{"compound": "ordered Mg0.25Zn0.75Te", "space_group": "Amm2, No. 38", "system": "+1.5% biaxial strain parallel to (001), zero out-of-plane strain", "method": "HSE06", "calculated min. direct gap [eV]": 2.004, "measured": "unstrained Mg0.25Zn0.75Te (alloy, F-43m): band gap = 2.4 eV (UV-vis-NIR transmittance)"}
{"compound": "magnesium zinc oxide (MgZn2O3)", "space_group": "Cmc21, No. 36", "system": "Cmc21-type order, 33% pairs of dissimilar atoms", "method": "PBE0@PBE", "calculated min. direct gap [eV]": 3.814, "measured": "MgZn2O3 (alloy, P63mc): band gap = 3.99 eV (film, optical transmission)"}
{"compound": "RbLiTa2O6", "space_group": "R32", "system": "on the lattice of KLiTa2O6", "method": "HSE06@PBE", "calculated min. direct gap [eV]": 4.280}
{"compound": "m-zirconium dioxide", "method": "HSE06", "calculated min. direct gap [eV]": 5.277, "measured": "smallest direct gap = 5.3 eV (monoclinic, electron energy loss spectroscopy)"}
{"compound": "copper(I) bromide-V", "method": "WC", "remark": "doubtful: the gap is so narrow that the bands may be crossed or inverted", "calculated min. direct gap [eV]": 0.090, "measured": "CuBr (F-43m): optical gap = 2.97 eV (the lowest exciton, extrapolated to 0 K)"}
{"compound": "hafnium tin oxide (HfSnO4)", "space_group": "Cmmm, No. 65", "method": "HSE06", "calculated min. direct gap [eV]": 4.040}
{"compound": "silver copper chloride (AgCuCl2)", "space_group": "R-3m, No. 166", "method": "HSE06+D3(BJ)", "remark": "doubtful: the step to a band edge, which was taken from another method's bands, may not hold here", "calculated min. direct gap [eV]": 1.935}
{"compound": "Rb3Cl2Br", "space_group": "P-6m2", "system": "+2.4% uniaxial strain along [0001]", "method": "r2SCAN", "calculated min. direct gap [eV]": 4.591}
{"compound": "lanthanum hafnium zirconium oxide (La4HfZr2O12)", "space_group": "R-3, No. 148", "method": "PBE0@PBE", "calculated min. direct gap [eV]": 6.737}
{"compound": "Al3SbAs2", "space_group": "P3m1", "system": "+4.5% shear strain between [11-20] and [1-100]", "method": "GW (G0W0@LDA)", "calculated min. direct gap [eV]": 0.742}
{"compound": "ordered Hf0.75Zr0.25O2", "space_group": "P-42m, No. 111", "system": "-2.25% biaxial strain parallel to (001), zero out-of-plane strain", "method": "PBE", "calculated min. direct gap [eV]": 4.639}
{"compound": "zinc hafnium tin oxide (Zn2HfSnO6)", "space_group": "R3, No. 146", "system": "ε_biax = -0.8% in the (11-20) plane", "method": "PBEsol", "calculated min. direct gap [eV]": 2.666}
{"compound": "Bi2Sb2Se3Te3", "space_group": "R3m", "system": "+1% biaxial strain in the (0001) plane", "method": "PBE+D3(BJ)", "calculated min. direct gap [eV]": 0.196}
{"compound": "ordered Ge0.75Si0.25", "space_group": "P-6m2, No. 187", "system": "ε_[0001] = -1.5%, uniaxial", "method": "r2SCAN", "calculated min. direct gap [eV]": 0.456}
{"compound": "W3MoSe8", "space_group": "P-6m2", "system": "-3% biaxial strain in the (0001) plane", "method": "HSE06@PBE", "calculated min. direct gap [eV]": 2.118}
{"compound": "potassium yttrium tin oxide (KYSn2O6)", "space_group": "Amm2, No. 38", "system": "P = 5 GPa", "method": "HSE06@PBE", "calculated min. direct gap [eV]": 4.401}
{"compound": "tin tungsten oxide (SnWO5)", "space_group": "I4mm, No. 107", "method": "optB88-vdW", "calculated min. direct gap [eV]": 1.780}
{"compound": "ZrNBr", "system": "sheet, -2% biaxial strain in its plane", "method": "HSE06@PBE", "calculated min. direct gap [eV]": 3.366}
{"compound": "yttrium aluminum nitride (YAlN2)", "space_group": "R-3m, No. 166", "method": "HSE06", "calculated min. direct gap [eV]": 2.115}
{"compound": "GaIn3Te2Se2", "space_group": "C2, No. 5", "system": "under uniaxial strain of -2.4% in the [001] direction, other dimensions fixed", "method": "HSE06", "calculated min. direct gap [eV]": 0.643}
{"compound": "ordered Mg0.75Zn0.25O", "space_group": "Pmm2, No. 25", "system": "ε_biax = +0.75% in the (010) plane", "method": "PBEsol", "calculated min. direct gap [eV]": 2.764}
{"compound": "yttrium scandium gallium nitride (YSc5GaN7)", "space_group": "Cm, No. 8", "method": "mBJ", "calculated min. direct gap [eV]": 1.899}
{"compound": "CsI", "space_group": "Pm-3m", "system": "on the lattice of TlI", "method": "TPSS", "calculated min. direct gap [eV]": 3.780, "measured": "CsI (B2 (CsCl type), Pm-3m): band gap = 6.4 eV (at zero pressure)"}
{"compound": "ordered Hf0.5Ti0.5O2", "space_group": "Pmmn, No. 59", "system": "P = 8 GPa", "method": "GLLB-SC", "calculated min. direct gap [eV]": 4.330}
{"compound": "YLiPCl", "space_group": "R3m, No. 160", "system": "+2.25% biaxial strain parallel to (0001), zero out-of-plane strain", "method": "HSE06@PBE", "calculated min. direct gap [eV]": 3.316}
{"compound": "lithium calcium gallium arsenide (LiCa4GaAs4)", "space_group": "Cm, No. 8", "system": "ε_[001] = +2.4%, uniaxial", "method": "HSE06@PBE", "calculated min. direct gap [eV]": 0.818}
{"compound": "ordered Ge1.5Si1.5N4", "space_group": "P31c, No. 159", "system": "ε_biax = +3% in the (0001) plane", "method": "GLLB-SC", "calculated min. direct gap [eV]": 4.626}
{"compound": "lead(II) bromide", "space_group": "P-3m1, No. 164", "method": "GW (G0W0@PBE)", "calculated min. direct gap [eV]": 3.567, "measured": "PbBr2 (Pnma): band gap = 4.23 eV (from exciton spectrum)"}
{"compound": "GeSi2O6", "space_group": "C222, No. 21", "system": "ε_[100] = +0.5%, uniaxial", "method": "HSE06@PBE", "calculated min. direct gap [eV]": 6.746}
{"compound": "strontium nitride chloride", "space_group": "R-3m, No. 166", "method": "PBE+D2", "calculated min. direct gap [eV]": 1.951}
{"compound": "aluminum antimonide", "space_group": "F-43m, No. 216", "method": "LDA+SOC", "calculated min. direct gap [eV]": 1.085, "measured": "smallest direct gap = 2.3 eV (zincblende, 0 K, at zone centre)"}
{"compound": "ordered WS1.5Se0.5", "space_group": "P3m1, No. 156", "system": "ε_biax = -2.4% in the (0001) plane", "method": "PBE+D3(BJ)", "calculated min. direct gap [eV]": 1.820}